Simulation summary

Calculations on Zn3AuIr2 in P4/mmm, #123 with r2SCAN+D3(BJ)-ATM+SOC yield a calculated bandgap of 0.0 eV.

Calculations on cubic perovskite AlYO3 with AM05 yield a calculated bandgap of 2.8 eV.

Calculations on MgGeF6 in Fm-3m, #225 (at the lattice parameters of MgTiF6) with evGW@r2SCAN yield a calculated bandgap of 12.1 eV.

Calculations on K3HfZr2Te6 in Cm with HSE06 yield a calculated bandgap of 0.0 eV.

With AM05, we obtain for Hf2Cr3Mn in R-3m a calculated bandgap of 0.0 eV.

With HSE06, we obtain for ZrTa2N3 in P-62c, #190 a calculated bandgap of 0.0 eV.

Calculations on ordered Mg0.25Zn0.75S0.5Se0.5 in P3m1, #156 with AM05+U yield a calculated bandgap of 2.0 eV.

With optB88-vdW, we obtain for ZnLaSi in Imma, #74 a calculated bandgap of 0.0 eV.

Calculations on rock-salt GaTe in Fm-3m (-3% uniaxial strain along [111], other dimensions held) with PBEsol yield a calculated bandgap of 0.0 eV. Measurements on unstrained GaTe (C2/m) find a band gap of 1.64 eV (single crystal, 295 K, optical absorption).

Calculations on Ga2AlTe3 in C2/m (-1.2% uniaxial strain along [010]) with HSE06+D3(BJ) yield a calculated bandgap of 2.0 eV.

With HSE06, we obtain for ordered In0.8Al0.2N in Imm2, #44 (uniaxial strain ε = +1.2% along [010]) a calculated bandgap of 1.1 eV.

Calculations on RbLaTl2I6 in R3 with revM06 (remark: doubtful: it relaxed to a cell whose proportions differ from the given one's by over 8%) yield a calculated bandgap of 5.6 eV.

Calculations on Sr2Sc2O5 in P4/mmm (on the lattice of Ba2Sc2O5) with B3LYP yield a calculated bandgap of 3.7 eV.

With r2SCAN, we obtain for Ga3B2P3Sb2 in R3m (+0.5% biaxial strain in the (0001) plane) a calculated bandgap of 0.0 eV.

Calculations on WC2 in R-3m (on the lattice of WB2) with PBEsol yield a calculated bandgap of 0.0 eV.

Calculations on CoCa3C4 in C2/m, #12 ((100) in-plane biaxial strain of -1%) with PBEsol yield a calculated bandgap of 0.0 eV.

With HISS+SOC, we obtain for Ga2InTe2Se in Cm, #8 a calculated bandgap of 1.8 eV.

With HSE06, we obtain for Sb2SO6 in C2/c, #15 ((010) in-plane biaxial strain of -2.25%) a calculated bandgap of 4.3 eV.

Calculations on TaIrNi in Imm2 with HSE06 yield a calculated bandgap of 0.0 eV.

With HSE06, we obtain for RuLaGe2 in R-3m, #166 (at the lattice parameters of LaNiGe2) a calculated bandgap of 0.0 eV.

With HSE06, we obtain for ordered Mg0.5Hg0.5Se in I-42d, #122 (uniaxial strain ε = +1% along [001]) a calculated bandgap of 1.7 eV.

Calculations on ordered AlSnSe1.5S0.5 in Fmm2, #42 (uniaxial strain ε = -3% along [010]) with HISS yield a calculated bandgap of 0.0 eV.

With r2SCAN-L, we obtain for Zn3BeSe2Te2 in Pmm2, #25 (at 4.5 GPa) a calculated bandgap of 1.9 eV.

Calculations on Cd2CaSb2 in P-3m1, #164 (at 4 GPa) with HSE06 yield a calculated bandgap of 0.8 eV.

With LDA (VWN), we obtain for Ga2InAs2Sb in P3m1, #156 a calculated bandgap of 0.0 eV.

Calculations on ZnBe3Se3Te in Pm, #6 with HISS yield a calculated bandgap of 2.6 eV.

With HSE06, we obtain for Ti3Fe2Pd in P4/mmm a calculated bandgap of 0.0 eV.

Calculations on AlInO3 in Cmc2_1, #36 with DD-r2SCANH+SOC yield a calculated bandgap of 5.6 eV.

With HSE06+D3(BJ), we obtain for HgNO2 in P2_1/c, #14 (at 1.5 GPa) (remark: doubtful: it relaxed to a cell whose proportions differ from the given one's by over 8%) a calculated bandgap of 3.3 eV.

With HSE06, we obtain for Cu3Ag2Ta in P4mm, #99 (at 8 GPa) a calculated bandgap of 0.0 eV.

Calculations on SnSTe in P63mc with r2SCAN+rVV10 yield a calculated bandgap of 0.0 eV.

With HSE06, we obtain for Na3PS4 in Pmn2_1, #31 (at the lattice parameters of Ag3PS4) a calculated bandgap of 3.7 eV. When unstrained Na3PS4 (P-421c) is measured, the band gap is 4.05 eV (powder, UV-vis diffuse reflectance).